compound & space group & case & method & result & expt. \\
\hline
TaNbCN & P3m1 & 2 + 2 superlattice & PBEsol & ρ_calc 11.65 g/cm3; average nearest-neighbor distance 2.177 Å; unit cell dimension a 3.013 Å; c lattice constant 10.87 Å; average distance between N and its 6 nearest neighbours 2.224 Å; average distance between C and its 6 nearest neighbours 2.192 Å & - \\
Be₂YNbGe₂ & P-3m1, no. 164 & - & PBE & ρ_calc 6.102 g/cm3; average nearest-neighbor distance 2.410 Å; unit cell dimension a 3.795 Å; c lattice constant 7.529 Å; average distance between Ge and its 3 nearest neighbours 2.201 Å & - \\
TaWMo₂As₂P₂ & Pm, no. 6 & superlattice, 1/1 stacking & r²SCAN & ρ_calc 10.23 g/cm3; average nearest-neighbor distance 2.487 Å; unit cell dimension a 5.723 Å; lattice parameter b 3.294 Å; c lattice constant 6.618 Å; interaxial angle β in the conventional cell 90.02 degrees & - \\
Pd2SiGe & Pmc21 & 3 + 3 superlattice & PBEsol & ρ_calc 8.561 g/cm3; average nearest-neighbor distance 2.457 Å; unit cell dimension a 10.47 Å; lattice parameter b 6.166 Å; c lattice constant 5.652 Å; average distance between Ge and its 8 nearest neighbours 2.653 Å & - \\
Pd₂Ni₂SeSTe₂ & P3m1, no. 156 & superlattice, 2/2 stacking & PBE & ρ_calc 7.902 g/cm3; average nearest-neighbor distance 2.582 Å; unit cell dimension a 3.908 Å; c lattice constant 22.14 Å; average distance between Se and its 6 nearest neighbours 2.643 Å; average distance between S and its 6 nearest neighbours 2.617 Å & - \\
HfZrNb₂S₈ & P2/m, no. 10 & - & PBE+D3(BJ) & ρ_calc 4.997 g/cm3; average nearest-neighbor distance 2.486 Å; unit cell dimension a 6.008 Å; lattice parameter b 3.446 Å; c lattice constant 11.43 Å; interaxial angle β in the conventional cell 90.14 degrees & - \\
BaSrPt₂As₂ & P-6m2, no. 187 & superlattice, 4/4 stacking & LDA & ρ_calc 8.911 g/cm3; average nearest-neighbor distance 2.746 Å; unit cell dimension a 4.241 Å; c lattice constant 36.60 Å; average distance between Sr and its 12 nearest neighbours 3.285 Å; average distance between Ba and its 12 nearest neighbours 3.418 Å & - \\
YScAlN3 & P2/m & 1 + 1 superlattice & PBEsol & ρ_calc 4.937 g/cm3; average nearest-neighbor distance 2.185 Å; unit cell dimension a 5.541 Å; lattice parameter b 3.175 Å; c lattice constant 7.756 Å; interaxial angle β in the conventional cell 90.37 degrees & - \\
Ti₄Al₂CN & P-6m2, no. 187 & superlattice, 2/2 stacking & PBE & ρ_calc 4.138 g/cm3; average nearest-neighbor distance 2.286 Å; unit cell dimension a 3.034 Å; c lattice constant 27.32 Å; average distance between N and its 6 nearest neighbours 2.094 Å; average distance between C and its 6 nearest neighbours 2.099 Å & Ti2AlC0.5N0.5 (alloy, 211 MAX phase, P63/mmc): density = 4.2 g/cm³ \\
Zr₃Nb₃Hg₂ & R-3, no. 148 & superlattice, 2/2 stacking & PBEsol & ρ_calc 10.19 g/cm3; average nearest-neighbor distance 2.705 Å; unit cell dimension a 7.595 Å; c lattice constant 18.65 Å; average distance between Zr and its 14 nearest neighbours 3.145 Å; average distance between Nb and its 14 nearest neighbours 3.105 Å & - \\
A15 V3Si & Pm-3n & - & PBEsol & ρ_calc 5.922 g/cm3; average nearest-neighbor distance 2.401 Å; unit cell dimension a 4.664 Å; average distance between Si and its 12 nearest neighbours 2.607 Å & density = 5.74 g/cm³ (cubic, theoretical density), a = 4.712 Å \\
HfZrTi₂Nb₂N₆ & P3m1, no. 156 & superlattice, 2/2 stacking & PBEsol & ρ_calc 8.405 g/cm3; average nearest-neighbor distance 2.167 Å; unit cell dimension a 3.089 Å; c lattice constant 30.37 Å; average distance between Zr and its 6 nearest neighbours 2.242 Å; average distance between Hf and its 6 nearest neighbours 2.206 Å & - \\
CoPdPtNi₂ & Pm, no. 6 & superlattice, 1/1 stacking & PBEsol & ρ_calc 12.78 g/cm3; average nearest-neighbor distance 2.526 Å; unit cell dimension a 4.553 Å; lattice parameter b 2.625 Å; c lattice constant 10.51 Å; interaxial angle β in the conventional cell 98.38 degrees & - \\
Zn4TeSeS2 & P-4m2 & 3 + 3 superlattice & PBE & ρ_calc 4.761 g/cm3; average nearest-neighbor distance 2.436 Å; unit cell dimension a 4.042 Å; c lattice constant 34.08 Å; average distance between Se and its 4 nearest neighbours 2.478 Å; average distance between Te and its 4 nearest neighbours 2.615 Å & - \\
WGe₂ & I4/mmm, no. 139 & - & PBE & ρ_calc 11.80 g/cm3; average nearest-neighbor distance 2.701 Å; unit cell dimension a 3.343 Å; c lattice constant 8.287 Å; average distance between Ge and its 10 nearest neighbours 2.747 Å & density = 12.1 g/cm³ (MoSi2 type, X-ray density, Ge-rich limit of homogeneity range, X-ray powder diffraction), a = 3.32, c = 8.192 Å (powder, diffraction) \\
InSn & P4/mmm, no. 123 & superlattice, 1/1 stacking & PBE & ρ_calc 6.992 g/cm3; average nearest-neighbor distance 3.348 Å; unit cell dimension a 3.517 Å; c lattice constant 4.483 Å; average distance between In and its 12 nearest neighbours 3.404 Å; average distance between Sn and its 12 nearest neighbours 3.404 Å & - \\
NbWRe₂P₄ & Pmm2, no. 25 & superlattice, 1/1 stacking & PBEsol & ρ_calc 11.20 g/cm3; average nearest-neighbor distance 2.442 Å; unit cell dimension a 3.176 Å; lattice parameter b 6.460 Å; c lattice constant 5.585 Å; average distance between W and its 6 nearest neighbours 2.438 Å & - \\
Cs₂IBr & Pmma, no. 51 & superlattice, 4/4 stacking & PBEsol & ρ_calc 4.641 g/cm3; average nearest-neighbor distance 3.723 Å; unit cell dimension a 6.246 Å; lattice parameter b 4.388 Å; c lattice constant 24.68 Å; average distance between I and its 8 nearest neighbours 3.858 Å & - \\
Pt₃Sn₂TeS & R3m, no. 160 & - & PBE & ρ_calc 10.36 g/cm3; average nearest-neighbor distance 2.517 Å; unit cell dimension a 6.239 Å; c lattice constant 14.01 Å; average distance between Sn and its 6 nearest neighbours 3.020 Å & - \\
ZrTiCr₂N₄ & P4/mmm, no. 123 & superlattice, 1/1 stacking & PBE & ρ_calc 6.142 g/cm3; average nearest-neighbor distance 2.088 Å; unit cell dimension a 3.071 Å; c lattice constant 8.572 Å; average distance between Ti and its 6 nearest neighbours 2.136 Å; average distance between Zr and its 6 nearest neighbours 2.188 Å & - \\
ZrHf₂PdSi₄ & Pm, no. 6 & - & PBEsol & ρ_calc 8.379 g/cm3; average nearest-neighbor distance 2.528 Å; unit cell dimension a 5.130 Å; lattice parameter b 3.729 Å; c lattice constant 6.911 Å; interaxial angle β in the conventional cell 90.99 degrees & - \\
FeSeS & P2/m, no. 10 & superlattice, 1/1 stacking & PBEsol & ρ_calc 6.347 g/cm3; average nearest-neighbor distance 2.255 Å; unit cell dimension a 4.580 Å; lattice parameter b 3.452 Å; c lattice constant 5.530 Å; interaxial angle β in the conventional cell 92.54 degrees & - \\
Cu₂ScGaO₄ & P-3m1, no. 164 & superlattice, 1/1 stacking & PBEsol & ρ_calc 5.412 g/cm3; average nearest-neighbor distance 1.881 Å; unit cell dimension a 3.086 Å; c lattice constant 11.38 Å; average distance between Sc and its 6 nearest neighbours 2.073 Å; average distance between Ga and its 6 nearest neighbours 2.029 Å & - \\
Sc₂AlGaN₄ & P2/m, no. 10 & superlattice, 2/2 stacking & PBEsol & ρ_calc 4.974 g/cm3; average nearest-neighbor distance 2.114 Å; unit cell dimension a 5.300 Å; lattice parameter b 3.056 Å; c lattice constant 10.13 Å; interaxial angle β in the conventional cell 99.15 degrees & - \\
Ni₂SbAs & P-6m2, no. 187 & - & PBEsol & ρ_calc 8.472 g/cm3; average nearest-neighbor distance 2.455 Å; unit cell dimension a 3.762 Å; c lattice constant 5.023 Å; average distance between Sb and its 6 nearest neighbours 2.537 Å & - \\
TiSnO₄ & P-42₁m, no. 113 & superlattice, 2/2 stacking & PBE & ρ_calc 5.500 g/cm3; average nearest-neighbor distance 1.985 Å; unit cell dimension a 4.723 Å; c lattice constant 6.241 Å; average distance between Sn and its 6 nearest neighbours 2.082 Å; average distance between Ti and its 6 nearest neighbours 1.988 Å & - \\
CsRbCu₂S₄ & Amm2, no. 38 & superlattice, 3/3 stacking & r²SCAN & ρ_calc 2.910 g/cm3; average nearest-neighbor distance 2.509 Å; unit cell dimension a 19.91 Å; lattice parameter b 6.020 Å; c lattice constant 13.53 Å; average distance between Cs and its 8 nearest neighbours 3.590 Å & - \\
W2TiRuIr4 & Pmm2 & 1 + 1 superlattice & PBEsol & ρ_calc 18.48 g/cm3; average nearest-neighbor distance 2.690 Å; unit cell dimension a 2.750 Å; lattice parameter b 8.815 Å; c lattice constant 4.764 Å; average distance between Ru and its 12 nearest neighbours 2.718 Å & - \\
ZrTaCN & R3m & - & PBEsol & ρ_calc 10.81 g/cm3; average nearest-neighbor distance 2.223 Å; unit cell dimension a 3.182 Å; c lattice constant 15.68 Å; average distance between Ta and its 6 nearest neighbours 2.216 Å & - \\
Ti₄Al₂BiSb & Pmm2, no. 25 & superlattice, 2/2 stacking & PBE & ρ_calc 6.492 g/cm3; average nearest-neighbor distance 2.854 Å; unit cell dimension a 3.940 Å; lattice parameter b 16.67 Å; c lattice constant 4.488 Å; average distance between Bi and its 12 nearest neighbours 2.997 Å & - \\
Eu₂STe & P4/mmm, no. 123 & - & PBEsol & ρ_calc 6.818 g/cm3; average nearest-neighbor distance 3.043 Å; unit cell dimension a 4.303 Å; c lattice constant 6.098 Å; average distance between S and its 6 nearest neighbours 3.045 Å & - \\
CdHgSSe & P222₁, no. 17 & superlattice, 1/1 stacking & PBE & ρ_calc 6.198 g/cm3; average nearest-neighbor distance 2.616 Å; unit cell dimension a 6.089 Å; lattice parameter b 6.120 Å; c lattice constant 6.097 Å; average distance between Cd and its 4 nearest neighbours 2.630 Å & - \\